r2SCAN run on Ga2FeSe4 (space group I-42m, no. 121) finished: largest spin moment on one atom = 3.353 μB
PBEsol run on silica (space group Pmma, no. 51), O-site F (site 2 of 4), 1 in every 24 substituted (remark: doubtful: the cell's symmetry or starting geometry may have kept it from a lower structure) finished: largest spin moment on one atom = 0.138 μB
WC run on perovskite Mn2CrSbO6 (remark: not the ground state) finished: largest spin moment on one atom = 4.570 μB; vs measured: ordered moment 4.8 μB (for Mn, 2 K, neutron powder diffraction)
LDA run on TlCuBiCl6 (space group C2) finished: largest spin moment on one atom = 0.464 μB